Computed values

compound	symmetry	case	functional	remark	result	experiment
MgHg2Te3	Cc	-	hybrid DFT (HSE06)	-	calculated widest gap near the Fermi level 0.996 eV; calculated gap between filled and empty levels 0.996 eV	-
Mg3Cd2Zn3Se8	Pm	P(Se) (site 7 of 8), 1 out of 16	DFT (LDA)	doubtful: the moment doesn't fit the electron count, so bands are partly filled on this k-mesh	calculated widest gap near the Fermi level 1.025 eV; calculated gap between filled and empty levels 0.000 eV	-
HgWO4	C2/c	S(O) (4-fold site), 1 out of 16	hybrid DFT (HSE06)	-	calculated widest gap near the Fermi level 3.252 eV; calculated gap between filled and empty levels 3.252 eV	-
BaAl4O7	C2/c	-	DSH	-	calculated widest gap near the Fermi level 7.700 eV; calculated gap between filled and empty levels 7.700 eV	-
TiGeTe4	Cmc21	P substituting for Te (site 4 of 4), 1 in 24	r2SCAN+D3(BJ)-ATM	-	calculated widest gap near the Fermi level 0.266 eV; calculated gap between filled and empty levels 0.000 eV	-
cubic ZnTe	-	Ir(Zn), 1 out of 16	hybrid DFT (HSE06)	-	calculated widest gap near the Fermi level 1.110 eV; calculated gap between filled and empty levels 1.110 eV; net spin moment of the cell 3 μB; largest spin moment on one atom 1.568 μB	undoped ZnTe (F-43m): band gap = 2.26 eV (298 K)
AgCNS	Pnnm	Hg(Ag), 1 out of 8	hybrid DFT (HSE06)	-	calculated widest gap near the Fermi level 1.495 eV; calculated gap between filled and empty levels 0.631 eV; net spin moment of the cell 1 μB; largest spin moment on one atom 0.289 μB	AgCNS (C2/c): band gap = 3.4 eV (powder, nanostructure, diffuse reflectance)
willemite-II Si3N4	-	O(N), 1 out of 16	DFT (LDA)	-	calculated widest gap near the Fermi level 3.730 eV; calculated gap between filled and empty levels 0.000 eV	undoped Si3N4 (c (cubic), Fd-3m): band gap = 4.8 eV
ZnC4H2O4	C2/c	-	evGW0@r2SCAN	-	calculated widest gap near the Fermi level 7.026 eV; calculated gap between filled and empty levels 7.026 eV	-
Mg7ZnO8	R-3m	In(Mg) (site 2 of 4), 4.76% In-doped	DFT-PBEsol	doubtful	calculated widest gap near the Fermi level 2.781 eV	-
Ba2Se3S	P1	N(S), 25% N-doped	hybrid DFT (HSE06)	-	calculated widest gap near the Fermi level 1.489 eV; calculated gap between filled and empty levels 1.489 eV; net spin moment of the cell 1 μB; largest spin moment on one atom 0.572 μB	-
La6MoO12	R-3	-	hybrid DFT (HSE06)	-	calculated widest gap near the Fermi level 3.920 eV; calculated gap between filled and empty levels 3.920 eV	-
Cs2Rb2HgBi2	R-3m	Sb(Bi), 12.5% Sb-doped	DFT-PBEsol	-	calculated widest gap near the Fermi level 0.426 eV; calculated gap between filled and empty levels 0.426 eV	-
Cs2SbOF5	I4mm	-	DFT (LDA)	-	calculated widest gap near the Fermi level 2.930 eV; calculated gap between filled and empty levels 2.930 eV	-
Y3Sc2AlN6	Cm	P(N) (next to 2 Al and 4 Y), 4.17% P-doped	hybrid DFT (HSE06)	-	calculated widest gap near the Fermi level 1.291 eV; calculated gap between filled and empty levels 1.291 eV	-
Cu2ZnO4	I41/amd	-	hybrid DFT (HSE06)	not the ground state	calculated widest gap near the Fermi level 1.672 eV; calculated gap between filled and empty levels 1.672 eV; largest spin moment on one atom 1.104 μB	-
K2NaRhH6	P-3m1	-	hybrid DFT (HSE06)	-	calculated widest gap near the Fermi level 4.472 eV; calculated gap between filled and empty levels 4.472 eV	-
h-WO3	P63/mcm	F(O) (next to 1 W), 1 out of 18	optB86b-vdW	-	calculated widest gap near the Fermi level 0.970 eV; calculated gap between filled and empty levels 0.000 eV	undoped WO3 (monoclinic): band gap = 2.6 eV (approximate value)
LiNbO3-type MgTiO3	R3c	Ge(Mg), 1 out of 8	DD-RSH-CAM	-	calculated widest gap near the Fermi level 3.632 eV; calculated gap between filled and empty levels 3.632 eV	undoped MgTiO3 (R-3): band gap = 3.7 eV (298 K)
Mg2Cd2Se3Te	C2	Cu(Cd), 8.33% Cu-doped	RS-DDH	-	calculated widest gap near the Fermi level 1.370 eV; net spin moment of the cell 1 μB; largest spin moment on one atom 0.360 μB	-
chalcopyrite CuInS2	-	Se(In), 1 out of 8	hybrid DFT (HSE06)	doubtful: a hybrid seldom loses a moment, so this one has probably kept a false state from its start	calculated widest gap near the Fermi level 1.088 eV; calculated gap between filled and empty levels 0.000 eV; net spin moment of the cell 0.001 μB; largest spin moment on one atom 0.001 μB	undoped CuInS2 (chalcopyrite, I-42d): band gap = 1.53 eV
IrTe6Br3	R-3c	Co(Ir), 1 out of 4	DD-r2SCANH	-	calculated widest gap near the Fermi level 1.725 eV; calculated gap between filled and empty levels 1.725 eV	-
Zn8S3Se4Te	Pm	Cl substituting for S (site 1 of 3), 1 in 6	DFT (LDA)	-	calculated widest gap near the Fermi level 0.607 eV; calculated gap between filled and empty levels 0.000 eV	-
chalcopyrite-type ZnSiP2	-	Na(Zn), 1 out of 8	hybrid DFT (HSE06)	-	calculated widest gap near the Fermi level 1.362 eV; calculated gap between filled and empty levels 0.000 eV; net spin moment of the cell 1 μB; largest spin moment on one atom 0.108 μB	ZnSiP2 (chalcopyrite, I-42d): band gap = 2.1 eV (earlier experiments on single crystals)
SrAgCrSe3	P21/m	Pt(Ag), 1 out of 4	hybrid DFT (HSE06)	-	calculated widest gap near the Fermi level 0.455 eV; calculated gap between filled and empty levels 0.455 eV; net spin moment of the cell 11 μB; largest spin moment on one atom 3.226 μB	-
TlCdF2Cl	P4mm	Br(Cl), 25% Br-doped	DD-RSH-CAM	-	calculated widest gap near the Fermi level 4.787 eV; calculated gap between filled and empty levels 4.787 eV	-
Pb2Sn2SeTe3	P1	-	hybrid DFT (HSE06)	-	calculated widest gap near the Fermi level 0.531 eV; calculated gap between filled and empty levels 0.531 eV	-
AgHgSI	P212121	-	HISS+SOC	-	calculated widest gap near the Fermi level 2.917 eV; calculated gap between filled and empty levels 2.917 eV	-
Sr2PbO4-type Cd2SnO4	-	-	hybrid DFT (HSE06)	-	calculated widest gap near the Fermi level 2.049 eV; calculated gap between filled and empty levels 2.049 eV	-
CdHg2ZnS4	R3m	neutral S vacancy (next to 1 Hg and 3 Zn), 32-atom cell	evGW0@PBEsol	-	calculated widest gap near the Fermi level 1.229 eV; calculated gap between filled and empty levels 1.229 eV	-
RbSnCl2I	P-1	neutral He interstitial, 30-atom cell	hybrid DFT (HSE06)	-	calculated widest gap near the Fermi level 2.637 eV; calculated gap between filled and empty levels 2.637 eV	-
Hf3TiS2Se6	P3m1	-	MGGAC	-	calculated widest gap near the Fermi level 0.532 eV; calculated gap between filled and empty levels 0.532 eV	-